Calculated properties

MgCdS2 in R3m by PBEsol => calculated lowest direct bandgap 1.832 eV
boron nitride in P-6m2 by LDA => calculated lowest direct bandgap 4.297 eV; vs experimental value: BN (hexagonal layered, P63/mmc): smallest direct gap = 6.36 eV (film, 300 K, photocurrent excitation spectroscopy)
cubic potassium bismuthide by HSE06 => calculated lowest direct bandgap 0.739 eV
Sn3GeO4 in C2/m, at 4.5 GPa by GLLB-SC => calculated lowest direct bandgap 2.804 eV
PbGeCO6 in P2, at 7.5 GPa by PBEsol => calculated lowest direct bandgap 0.805 eV
Ta3VO10 in Pm, at 5 GPa by PBE => calculated lowest direct bandgap 1.625 eV
barium yttrium tantalate in Fm-3m by PBEsol => calculated lowest direct bandgap 3.360 eV; vs experimental value: band gap = 4.6 eV (powder, diffuse reflectance)
SnSi3O8 in P2/m, +1.6% biaxial strain in the (001) plane by PBE0@PBE => calculated lowest direct bandgap 5.567 eV
rubidium cadmium fluoride in Pm-3m, -2.25% biaxial strain in the (110) plane by GW (G0W0 from PBE) => calculated lowest direct bandgap 7.455 eV
α-SnO in P4/nmm, +3.6% biaxial strain in the (001) plane by PBE+D3(BJ) => calculated lowest direct bandgap 1.818 eV; vs experimental value: unstrained SnO (P4/nmm): smallest direct gap = 2.27 eV
ScAl3N4 in Cm, +1% biaxial strain in the (100) plane by vdW-DF2 => calculated lowest direct bandgap 3.760 eV
GeSi2N4 in P2_1/m, +1% biaxial strain in the (010) plane by revPBE => calculated lowest direct bandgap 3.721 eV